CsFeCl3·2H2O (Pcca): theory against experiment

### Volume
| source | value | notes |
|---|---|---|
| r2SCAN+U | 16.88 Å³/atom | calculated |
| lab | 16.76 Å³/atom | diffraction |